Computed values

We ran r2SCAN meta-GGA on Ga7P2As2Sb3 [R3m] and found that its formation energy is -0.32 eV per atom.
When SrHfPtAs2 [I-4m2] is calculated with HSE06 hybrid DFT, the volume is 22.8 Å³ per atom.
When Ni2CuIn [P4/mmm] is calculated with SCAN, the density of states within about 0.2 eV of the Fermi level is 0.350 states/eV per atom and the mean Fermi velocity is 4.341 10⁵ m/s.
We ran B1WC on Zn2SSe [Pmc2_1] and found that its calculated smallest direct gap is 2.741 eV.
When Mn2AlPb [I4mm] is calculated with PET-OMat-S (machine-learned potential), the formation energy is 0.13 eV per atom.
When Zr2V3Ir [R-3m] is calculated with MACE-MPA-0 (machine-learned potential), the formation energy is -0.39 eV per atom.
We ran DFT (PBEsol) on IrRuNi2Si2 [P4mm] and found that its volume is 12.1 Å³ per atom.
We ran DFT (PBEsol) on CaMgCdSb2 [Cm] and found that its hole mass (harmonic mean over directions) is 0.167 m_e, its shear modulus (Hill average) is 25.49 GPa, its Young's modulus (Hill average) is 64.11 GPa, its highest zone-centre vibration of the computed cell is 247.0 cm⁻¹, its energy of mixing from CaMg2Sb2 and CaCd2Sb2 in the P-3m1 structure is -10.11 meV/atom and its Poisson's ratio (Hill average) is 0.258.
We ran PET-OMAD-S (machine-learned potential) on TaNbRu6 [P4/mmm] and found that its shear modulus (Hill average) is 121.0 GPa, its Young's modulus (Hill average) is 317.4 GPa, its elastic constant C11 is 385.6 GPa, its elastic constant C12 is 227.3 GPa, its elastic constant C13 is 227.2 GPa and its elastic constant C33 is 384.8 GPa.
We ran PET-MAD-S 1.6 (machine-learned potential) on SiO2 [C2221] and found that its volume is 14.8 Å³ per atom. In the lab, SiO2 (C2221) shows a volume of 15.08 Å³/atom (diffraction).
When 15R-zinc sulphide [R3m] is calculated with DFT (PBEsol) (remark: without LO-TO splitting), the highest zone-center phonon is 339 cm⁻¹. Measurements on ZnS (F-43m) find a highest zone-centre phonon of 276.9 cm⁻¹ (inelastic neutron scattering at room temperature).
When GaBP2 [R3m] is calculated with mBJ, the calculated band gap is 1.22 eV.
When CdPbSTe [Pmm2] is calculated with DFT (PBEsol) (remark: without LO-TO splitting), the highest zone-center phonon is 242 cm⁻¹.
When HgMg3Se4 [Amm2] is calculated with DFT (PBEsol), the volume is 26.8 Å³ per atom.
When Cd3Zn2Se3STe [Cm] (+2% uniaxial strain along [010]) is calculated with HSE06 hybrid DFT, the longest distance from Cd to its first shell of neighbours is 2.812 Å and the mean transverse strain is -0.624 %.
When CaRuCuSi2 [I-4m2] is calculated with r2SCAN meta-GGA, the formation energy is -0.55 eV per atom.
When HfW2AlN4 [P3m1] is calculated with DFT (PBEsol), the volume is 11.9 Å³ per atom.
When BeAu2SiS4 [I-4] is calculated with EV93 (remark: doubtful), the hole mass (harmonic mean over directions) is 1.065 m_e.
We ran PET-OMAD-S+D3(BJ) (machine-learned potential) on Ag2HgSnSeS3 [Cm] and found that its transverse speed of sound in a polycrystal is 1.409 km/s and its elastic Debye temperature is 164.7 K.
When PtGe2 [Fm-3m] is calculated with DFT (PBEsol), the elastic constant C44 is 14.97 GPa, the Poisson's ratio (Hill average) is 0.444, the longitudinal speed of sound in a polycrystal is 3.951 km/s, the transverse speed of sound in a polycrystal is 1.253 km/s and the elastic Debye temperature is 161.4 K.
We ran HSE06 hybrid DFT on HfFe5S6 [P-31m] (remark: not the ground state) and found that its formation energy is -0.57 eV per atom.
When MgCdHg3S5 [R3m] is calculated with DFT (PBEsol) (remark: doubtful), the mean lattice thermal conductivity at 300 K is 1.995 W/(m K), the lattice thermal conductivity across the c axis at 300 K is 2.435 W/(m K), the lattice thermal conductivity along the c axis at 300 K is 1.115 W/(m K) and the mean lattice thermal conductivity at 300 K with a single isotope of each element is 2.023 W/(m K).
When Hf2SnS2Se4 [P3m1] (+1.5% biaxial strain in the (0001) plane) is calculated with rVV10, the lowest optical phonon at the zone centre (negative if imaginary) is 17.53 cm⁻¹.
When Li2CdSnSeSTe2 [Cm] is calculated with AM05 (remark: doubtful: it includes the strain energy of another functional's geometry), the formation energy is -0.64 eV per atom.